Computed values

We ran r²SCAN on TiCu2STe2 (C2/m) and found that its min. optical phonon freq. at Γ (imag. as negative) is 41.99 cm^-1, its directionally averaged lattice thermal conductivity κ_L at room temperature is 2.925 W/(m K) and its mean κ_lat of the monoisotopic crystal at room temperature is 2.943 W/(m K).
When ThBaRb2Te4 (P2/m) is calculated with r²SCAN, the average first-shell bond length around the Te site is 3.186 Å.
In experiments on unstrained In2O3 (cubic, Ia-3), the band gap is 2.8 eV. When c-In2O3 (+3% (111) biaxial strain, out-of-plane dimension fixed) is calculated with DFT-LDA, the calculated bandgap energy is 0.65 eV.
When wurtzite ZnS (P63mc) (-4.5% uniaxial strain along [1-100], other dimensions held) is calculated with r²SCAN, the average nearest-neighbor distance ⟨d_NN⟩ is 2.291 Å, the minimum first-shell coordination distance d_min of S is 2.291 Å and the longest S–X distance (X = first-shell neighbor) is 2.306 Å.
When half-Heusler PtTiGe (F-43m) (-1% uniaxial deformation along [111]) is calculated with rMS-RPBEl, the ΔE vs. the undeformed cell is 1.106 meV per atom and the uniaxial stress σ (positive in tension) is -1.971 GPa.
When WFr2OCl5 (I4mm) (biaxially strained by +1% in the (001) plane) is calculated with GGA-PBEsol, the ΔE vs. the undeformed cell is 0.385 meV per atom and the direction-averaged in-plane stress σ_ip (positive for tension) is 0.162 GPa.
Experimentally, unstrained TaSe2 (P63/mmc) has a volume of 21.58 Å³/atom (diffraction). We ran rev-vdW-DF2 on 2H-TaSe2 (P63/mmc) (-1.6% uniaxial strain along [1-100]) and found that its mean atomic volume is 22.4 Å3/atom.
We ran HSE on Au3Sc4 (R-3m) and found that its calculated bandgap energy is 0.00 eV.
When Tl3SbS3 (Cm) is calculated with GGA-PBEsol, the formation energy per atom is 0.04 eV per atom.
When LaCsTe2 (R3m) is calculated with GGA-PBEsol, the elastic stiffness coefficient c44 is 14.44 GPa, the polycrystalline Poisson's ratio ν (Hill average) is 0.283, the v_L (polycrystal) is 2.896 km s⁻¹, the shear sound speed (polycrystalline) is 1.592 km s⁻¹ and the Debye temperature Θ_D from the average sound velocity is 152.3 K.
When Au3Zr2 (P4/nmm) is calculated with HSE (remark: without LO-TO splitting), the top zone-centre optical mode is 220 cm^-1.
We ran HSE on Ga2Na2TeSe3 (C2) and found that its calculated E_g (direct) is 2.678 eV.
When Cd8SSe7 (P3m1) is calculated with GGA-PBEsol, the min. optical phonon freq. at Γ (imag. as negative) is 17.00 cm^-1, the directionally averaged lattice thermal conductivity κ_L at room temperature is 5.428 W/(m K), the 300 K lattice thermal conductivity (LTC) transverse to the c axis is 5.486 W/(m K), the c-axis lattice thermal conductivity at room temperature is 5.313 W/(m K) and the mean κ_lat of the monoisotopic crystal at room temperature is 5.539 W/(m K).
When paramontroseite VO2 (Pnma) (biaxially strained by -1% in the (001) plane) is calculated with PBEsol+DMFT, the largest long-lived d-shell local moment in the paramagnetic state is 0.691 μB, the largest instantaneous d-electron local moment is 1.588 μB and the quasiparticle mass enhancement 1/Z is 2.063.
When SrNaP (F-43m) is calculated with r²SCAN, the calculated bandgap energy is 2.07 eV.
When Be2Li3NaTe2S2 (Cm) is calculated with PET-MAD-S 1.6 (machine-learned potential), the Γ-point frequency of the computational cell's topmost phonon branch is 601.5 cm^-1.
We ran PET-OMat-S (machine-learned potential) on Ga2N (I41/amd) (remark: without LO-TO splitting) and found that its top zone-centre optical mode is 523 cm^-1.
We ran HSE on SnCdGe2O6 (R3) and found that its calculated bandgap energy is 2.53 eV.
We ran LAK on RbHgBiBrCl5 (P1) (remark: doubtful: it includes the strain energy of another functional's geometry) and found that its formation energy per atom is -1.28 eV per atom.
Experimentally, TeO3 (R-3c) has a band gap of 3.25 eV (VF3-type rhombohedral (phase I, beta-TeO3), powder). We ran r²SCAN on TeO3 (R-3c) (remark: doubtful: two programs disagree under PBEsol) and found that its calculated bandgap energy is 1.94 eV.
When MoHfGe (Pnma) (biaxially strained by +1.5% in the (100) plane) is calculated with SevenNet-l3i5 (machine-learned potential) (remark: without LO-TO splitting), the top zone-centre optical mode is 264 cm^-1.
We ran r²SCAN on Fe3V (Pm-3m) (-0.5% uniaxial deformation along [111]) (remark: doubtful; without LO-TO splitting) and found that its top zone-centre optical mode is 322 cm^-1.
When W4SnS3Se7 (P3m1) is calculated with vdW-DF3-opt2, the formation energy per atom is -0.35 eV per atom.
We ran HSE on CdZn5Te6 (P31m) (remark: doubtful: it includes the strain energy of another functional's geometry) and found that its ZnTe–CdTe mixing energy (P63mc endmembers as reference) is 4.249 meV per atom.
We ran r²SCAN on LuTaS4 (C2/c) (+1% uniaxial strain along [001]) and found that its ΔE vs. the undeformed cell is 0.880 meV per atom and its uniaxial stress σ (positive in tension) is 1.347 GPa.
We ran HSE on Ga3SbN3As (P3m1) and found that its calculated bandgap energy is 0.00 eV.
We ran GGA-PBEsol on NiNbTa (P4/nmm) and found that its lattice parameter a is 3.193 Å, its c is 8.938 Å, its volumetric mass density is 12.12 g cm⁻³, its average nearest-neighbor distance ⟨d_NN⟩ is 2.651 Å and its Ni–neighbour distance averaged over the 14 closest atoms is 2.801 Å.
When GaSc2N3 (Immm) (biaxially strained by +2.4% in the (001) plane) is calculated with r²SCAN, the longest Ga–X distance (X = first-shell neighbor) is 2.300 Å and the (001) out-of-plane strain is -1.048 %.
When RbInO2 (R-3m) is calculated with GGA-PBEsol (remark: doubtful), the reciprocal of the direction-averaged inverse hole effective mass is 1.291 m₀.
When Mo4S7Te (R3m) is calculated with GGA-PBEsol, the average DOS within approximately ±0.4 eV of the Fermi level is 0.582 states/eV per atom.
When antiperovskite SnCa3O (Pm-3m) (-4.5% uniaxial deformation along [111]) is calculated with rev-vdW-DF2 (remark: without LO-TO splitting), the top zone-centre optical mode is 350 cm^-1.
When CdPt5P (P4/mmm) (on the lattice of MgPt5P) is calculated with r²SCAN+SOC, the calculated bandgap energy is 0.00 eV.